{"formula": "Ti₃TaGa₂N₂", "sg": "P3m1", "xc": "HSE06 hybrid DFT", "atomic volume [Å³ per atom]": 13.0}
{"formula": "In₃ScO₆", "sg": "R3̄", "xc": "MACE-MPA-0 (machine-learned potential)", "atomic volume [Å³ per atom]": 13.3}
{"formula": "BaHfV2O8", "sg": "P-3m1", "case": "-1% biaxial strain in the (10-10) plane", "xc": "PET-MAD-S 1.6 (machine-learned potential)", "atomic volume [Å³ per atom]": 16.4}
{"formula": "CrFe₄", "sg": "I4/mmm", "xc": "TM", "remark": "doubtful", "atomic volume [Å³ per atom]": 11.1}
{"formula": "chalcopyrite ZnSiAs2", "sg": "I-42d", "xc": "WC", "atomic volume [Å³ per atom]": 21.8}
{"formula": "Zn2Cd3HgO6", "sg": "P1", "xc": "GGA-PBEsol", "atomic volume [Å³ per atom]": 14.7}
{"formula": "TiO₂(B)", "case": "uniaxial strain ε = +1% along [010]", "xc": "PET-MAD-S 1.6 (machine-learned potential)", "atomic volume [Å³ per atom]": 11.9, "expt.": "unstrained TiO2 (P42/mnm): volume 10.40 Å³/atom (diffraction)"}
{"formula": "MoNb₂S₆", "sg": "R3̄", "xc": "r²SCAN+rVV10", "atomic volume [Å³ per atom]": 18.9}
{"formula": "Sc2RhZn3", "sg": "R-3m", "xc": "GGA-PBEsol", "atomic volume [Å³ per atom]": 15.9}
{"formula": "zinc-blende ZnS", "xc": "PET-MAD-S 1.6 (machine-learned potential)", "atomic volume [Å³ per atom]": 19.6, "expt.": "volume 19.78 Å³/atom (diffraction)"}
{"formula": "Fe3Ir", "sg": "Pm-3n", "xc": "GGA-PBEsol", "atomic volume [Å³ per atom]": 12.2}
{"formula": "BiSeI", "sg": "P6₃mc", "xc": "HSE06+D3", "atomic volume [Å³ per atom]": 35.3, "expt.": "BiSeI (Pnma): volume 32.34 Å³/atom (293 K, diffraction)"}